Computed values

[PW91] LaCu2 (P6/mmm): formation energy = -0.25 eV/atom
[PW91] Mg2 Ni3 P1 (R-3m, #166): density of states within about 0.2 eV of the Fermi level = 0.522 states/eV per atom
[DFT (PBEsol)] wurtzite AlN (P63mc, #186): density = 3.230 g/cm³, mean distance to the nearest neighbour = 1.896 Å, lattice constant a = 3.121 Å, lattice constant c = 4.996 Å, shortest distance from Al to another atom = 1.896 Å [expt.: density = 3.26 g/cm³ (point group 6mm), a = 3.112, c = 4.982 Å (300 K)]
[DFT (PBE)] Co3 Li4 O8 Ta1 (R-3m, #166): largest spin moment on one atom = 2.704 μB
[GW (G0W0 from PBE)] ordered Hf0.5Zr0.5O2 (P-4m2, #115), +3.6% uniaxial deformation along [001], cell otherwise fixed: calculated band gap = 5.99 eV
[PET-OMat-S (machine-learned potential)] Cd3 Mn1 (P4/mmm, #123) (remark: doubtful: it relaxed to a cell whose proportions differ from the given one's by over 8%): shear modulus (Hill average) = 27.65 GPa, Young's modulus (Hill average) = 69.50 GPa, elastic constant C11 = 60.47 GPa, elastic constant C12 = 41.57 GPa, elastic constant C13 = 40.92 GPa, elastic constant C33 = 61.11 GPa
[r2SCAN meta-GGA] hexagonal Li3P (P63/mmc, #194): lowest optical phonon at the zone centre (negative if imaginary) = 132.4 cm⁻¹
[DFT (PBEsol)] gray tin (Sn): volume = 35.1 Å³/atom [expt.: volume = 34.19 Å³/atom (diffraction)]
[DFT-LDA] cubic SrTiO3 (Pm-3m): volume = 11.5 Å³/atom [expt.: volume = 11.91 Å³/atom (diffraction)]
[PW91] B2 IrGa, cell parameters taken from IrAl (remark: doubtful: differences from other cells or methods may come from unequal k-meshes, smearings or other settings): bulk modulus = 296 GPa
[DFT (PBEsol)] O4 Ta1 Y1 (P-4m2, #115): formation energy = -3.14 eV/atom [expt.: O4 Ta1 Y1 (M' monoclinic, P2/c): formation enthalpy = -2067 kJ/mol (powder, 298 K, oxide melt solution calorimetry with literature oxide enthalpies)]
[DFT (PBEsol)] Hf2 S10 Sn1 Zr2 (P-3m1, #164), (0001)-plane biaxial strain: +1.5%: hole mass (harmonic mean over directions) = 0.630 m_e